DFT results

tetragonal MgBeGeSiAs₄ [I-4, no. 82] was studied in HSE03, where its V/N equals 21.7 Å³/atom. Within optB86b-vdW, rhombohedral SiSbTe₃ [R-3, no. 148] is found to have a V/N of 32.1 Å³/atom. rhombohedral BeZn₄S₄Te [R3m, no. 160] was studied in PET-OMAD-S (machine-learned potential), where its V/N equals 19.8 Å³/atom. Within SCAN+rVV10, monoclinic Bi₂Te₂Se [C2/m, no. 12] is found to have a V/N of 32.6 Å³/atom. Within r2SCAN+D3(BJ), trigonal In₃Ga₅Se₅S₃ [P3m1, no. 156] (under biaxial strain of +1.5% in the (0001) plane) is found to have a V/N of 25.7 Å³/atom. Within revTPSS, tetragonal Ir₂GaAl [P4/mmm, no. 123] is found to have a V/N of 13.5 Å³/atom. Measurements on NiNb2O6 (Pbcn) find a volume of 11.16 Å³/atom (diffraction). Within CHGNet 0.3.0 (machine-learned potential), monoclinic NiNb₂O₆ (nickel niobate) [C2/m, no. 12] is found to have a V/N of 12.6 Å³/atom. orthorhombic InSBr (indium sulfide bromide) [Pmn2₁, no. 31] was studied in MACE-MPA-0+D3(BJ) (machine-learned potential), where its V/N equals 30.2 Å³/atom. In experiments on CaAuBi (F-43m), the volume is 26.80 Å³/atom (diffraction). hexagonal CaAuBi [P6₃mc, no. 186] was studied in SevenNet-l3i5 (machine-learned potential), where its V/N equals 27.1 Å³/atom. Within HSE06, CaPt3B [P4mm] is found to have a V/N of 15.6 Å³/atom. orthorhombic Cu₂SnTe₃ [Imm2, no. 44] (under biaxial strain of +1.6% in the (001) plane) was studied in HSE12s, where its V/N equals 29.6 Å³/atom. Within LDA, orthorhombic TaTi₃C₄ [Cmmm, no. 65] is found to have a V/N of 10.0 Å³/atom. orthorhombic AgBiSnS₄ [Imma, no. 74] was studied in r2SCAN, where its V/N equals 24.6 Å³/atom. When MoTe2 (P63/mmc) is measured, the volume is 24.96 Å³/atom (diffraction). Within rev-vdW-DF2, 2H-molybdenum ditelluride [P6₃/mmc, no. 194] is found to have a V/N of 25.6 Å³/atom. rhombohedral Ga₇N₂P₄As [R3m, no. 160] was studied in PET-OMat-S (machine-learned potential), where its V/N equals 18.6 Å³/atom. Within TPSS, tetragonal MgTaIr₂ [P4/mmm, no. 123] is found to have a V/N of 15.7 Å³/atom. In the lab, Ge (Fd-3m) shows a volume of 22.63 Å³/atom (298 K, diffraction). Within PBEsol, Ge [P21/m] is found to have a V/N of 23.6 Å³/atom. Within GFN1-xTB (tight binding), trigonal GaAl₃P₄ [P3m1, no. 156] is found to have a V/N of 21.7 Å³/atom. tetragonal BeSe (beryllium selenide) [P4₂/mnm, no. 136] (-2% strain applied along the [001] axis) was studied in PET-MAD-S 1.6 (machine-learned potential), where its V/N equals 17.8 Å³/atom. triclinic MgGaAlSeS₂Te [P1, no. 1] (under biaxial strain of +0.8% in the (001) plane) was studied in r2SCAN+SOC, where its V/N equals 25.7 Å³/atom. Within PBEsol, monoclinic KLi₂AcAs₂ [C2/m, no. 12] is found to have a V/N of 25.2 Å³/atom. cubic Ca₂AgSb [Fm-3m, no. 225] was studied in LDA, where its V/N equals 24.4 Å³/atom. Within r2SCAN, monoclinic Ba₂CdC₃N₆ [C2/m, no. 12] is found to have a V/N of 17.5 Å³/atom. Within LDA, tetragonal Mg₃Y₂Zr [P4/mmm, no. 123] is found to have a V/N of 23.6 Å³/atom. In experiments on unstrained LiNbO3 (R-3), the volume is 11.26 Å³/atom (diffraction). Within PET-OMat-S (machine-learned potential), ilmenite-type LN [R-3, no. 148] (under biaxial strain of +1% in the (0001) plane) is found to have a V/N of 11.8 Å³/atom. Within SevenNet-0 (machine-learned potential), CaNbNO2 [I4cm] is found to have a V/N of 12.8 Å³/atom. As measured, K4BeP2 (R-3m) has a volume of 32.36 Å³/atom (diffraction). rhombohedral K₄BeP₂ [R-3m, no. 166] was studied in PET-OMAD-S (machine-learned potential), where its V/N equals 31.3 Å³/atom. MoCo2 [Immm] was studied in PET-OMat-S (machine-learned potential), where its V/N equals 12.1 Å³/atom. Within PBEsol, Ti7Ge [Pm-3] is found to have a V/N of 16.1 Å³/atom. LiZnCl3 [Cmc21] was studied in r2SCAN+D3(BJ), where its V/N equals 21.3 Å³/atom. Within r2SCAN, tetragonal ZnCd₃Te₄ [I-42m, no. 121] is found to have a V/N of 33.4 Å³/atom. Measurements on AlN (P63mc) find a volume of 10.43 Å³/atom (diffraction). Within r2SCAN, AlN [R3m] is found to have a V/N of 10.4 Å³/atom.